BLYP predicts that KTaO3 (potassium tantalum oxide) in Pm-3m has a highest zone-centre mode frequency (LO/TO splitting included) of 741 1/cm.

PBE0 predicts that NaBaP3O9 in P212121 has a V/N of 14.4 Å3/atom. Measurements on it find a volume of 14.02 Å³/atom (diffraction).

an optimally tuned hybrid with spin-orbit coupling predicts that scheelite-type CaMoO4 in I41/a (on the r2SCAN structure) has a calculated direct gap E_g^dir of 5.61 eV. Measurements on it find a band gap of 4.76 eV (single crystal, optical absorption edge).

r2SCAN+U predicts that BaFeSi4O10 in P4/ncc has a C33 of 93.6 GPa, a C44 of 18.7 GPa and a C66 of 47.1 GPa.

DFT (PBEsol) predicts that NbRh3 in Pm-3m has a polycrystalline shear modulus G of 166 GPa, an E (polycrystalline average) of 417 GPa, an isotropic Poisson's ratio of 0.255, a C11 of 448 GPa, a C12 of 201 GPa and a C13 of 201 GPa.

BLYP gives CeB6 (cerium hexaboride) in Pm-3m an a of 4.155 angstrom. As measured, CeB6 (Pm-3m) has a = 4.139 Å (300 K, X-ray diffraction).

HSE06 hybrid DFT predicts that Rb2TeI6 in Fm-3m has a calculated direct gap E_g^dir of 2.28 eV.

PBE0 gives β-thorium disilicide a ΔE_f of -0.66 eV/atom. When it is measured, the formation enthalpy is -174.1 kJ/mol (hexagonal, 298 K).

PET-OMATPES (a learned potential that was trained on r2SCAN), at its own relaxed structure and not DFT's gives AlB2-type HfB2 in P6/mmm a V/N of 9.9 Å3/atom. Experiment gives it a volume of 9.90 Å³/atom (diffraction).

HSE06 hybrid DFT gives wurtzite beryllia an incompressibility of 228 GPa. Measurements on it find a bulk modulus of 212 GPa (wurtzite, isothermal).

RPBE gives BaZnF4 (barium zinc fluoride) in Cmc21 an optical permittivity ε_opt of 2.41.

r2SCAN meta-GGA predicts that sodium boride (NaB15) in Imma has a ΔE_f of -0.07 eV/atom.